Computed values

Calculations on WTiMo2Te8 in Imm2, no. 44 with TASK yield a calculated energy band gap of 0.0 eV. With r²SCAN, we obtain for Yb2AgAuIn4 in Amm2, no. 38 (+3% [010] uniaxial strain) a calculated energy band gap of 0.0 eV. With LDA (VWN), we obtain for Ti3Zn in I4/mmm, no. 139 a calculated energy band gap of 0.0 eV. With HSE06, we obtain for CuBi2S4 in C2/m, no. 12 a calculated energy band gap of 0.0 eV. With HSE06, we obtain for scheelite-type CaMoO4 in I41/a a calculated energy band gap of 5.0 eV. As measured, it has a band gap of 4.5 eV (tetragonal scheelite, single crystal, optical absorption). Calculations on Cu3AsS3Se in Cm (-2.25% biaxial strain in the (010) plane, other dimensions held) with HSE06 (remark: doubtful) yield a calculated energy band gap of 0.6 eV. With vdW-DF-C09, we obtain for MgZn7O8 in Cm, no. 8 ((100) in-plane biaxial strain of -1.6%) a calculated energy band gap of 1.1 eV. Calculations on La5As4Sb in I4/mmm, no. 139 ((001) in-plane biaxial strain of +1.5%) with r²SCAN yield a calculated energy band gap of 0.0 eV. With rVV10, we obtain for C12H9NOS2 in P21/c, no. 14 (external pressure of 2 GPa) (remark: doubtful: the cell isn't fully relaxed) a calculated energy band gap of 2.3 eV. With DD-RSH-CAM, we obtain for scheelite-type SrWO4 (-1.5% [110] uniaxial strain) a calculated energy band gap of 7.7 eV. Calculations on Ba3GeAlSn2 in Imm2, no. 44 with HISS yield a calculated energy band gap of 0.0 eV. With TM, we obtain for C10H18 in P21/c, no. 14 (external pressure of 2 GPa) a calculated energy band gap of 6.3 eV.